Calculated properties

MgCr<sub>2</sub>O<sub>4</sub> (magnesium chromite) in Fd-3m, No. 227 | DFT (r2SCAN) | formation enthalpy -2.64 eV atom⁻¹; vs experiment: formation enthalpy -1783.6 kJ/mol (picrochromite, 298.15 K)
C49 zirconium disilicide | OFR2 | formation enthalpy -0.65 eV atom⁻¹; vs experiment: formation enthalpy -159 kJ/mol (C49, 298 K)
Ag<sub>7</sub>AsS<sub>6</sub> in P2<sub>1</sub>3, No. 198 | revPBE | formation enthalpy -0.05 eV atom⁻¹; vs experiment: formation enthalpy -201 kJ/mol (by electromotive force measurements)
beta-K2SO4-type thallium(I) selenate | DFT (LDA) (remark: it relaxed far from the starting structure) | formation enthalpy -0.97 eV atom⁻¹; vs experiment: formation enthalpy -151 kcal/mol (298 K)